formula & symmetry & system & functional & result & experiment \\
\hline
monoclinic La$_{5}$ScAs$_{2}$S & No. 8 & - & r²SCAN & average volume per atom 29.2 A^3/atom & - \\
La5Zn2Te & I4/mcm & neutral Te interstitial, 32-atom cell & r²SCAN & maximum atomic displacement in the host lattice 1.187 Å & - \\
HfZrSnSe$_{6}$ & - & Pt$_\text{Zr}$ center in a sheet, 1 in every 4 substituted & r²SCAN & ΔE$_{sub}$ 3.38 eV & - \\
monoclinic MgCd$_{2}$Cl$_{6}$ & No. 12 & 2D form, 3 monolayers & LDA & conduction-band effective mass 0.85 m0 & - \\
cubic CaSnF$_{6}$(001) & No. 225 & 4.2 Å thin film & HSE12s & electron affinity 2.89 eV & - \\
sinoite (Si$_{2}$N$_{2}$O) & - & - & r²SCAN & onset energy of strong light absorption (abs. coeff. 10/μm) 7.301 eV; optical reflectance for 589 nm light 8.178 %; n at 589 nm 1.801; k at 589 nm 0.000; n at 193 nm 2.135; k at 193 nm 0.006 & refractive index = 1.855 (at 589 nm, middle principal value) \\
tetragonal SnGe$_{5}$Si$_{2}$ & No. 82 & Al$_\text{Sn}$ center, 1 in every 5 substituted & r²SCAN+rVV10 & theoretical largest spacing between adjacent energy levels near the Fermi level 0.471 eV; theoretical energy of the lowest unoccupied state relative to the highest occupied state 0.000 eV & - \\
monoclinic Rb$_{2}$SnZn$_{2}$Te$_{4}$(010) & No. 12 & 6.7 Å thin film & r²SCAN & IP 3.26 eV & - \\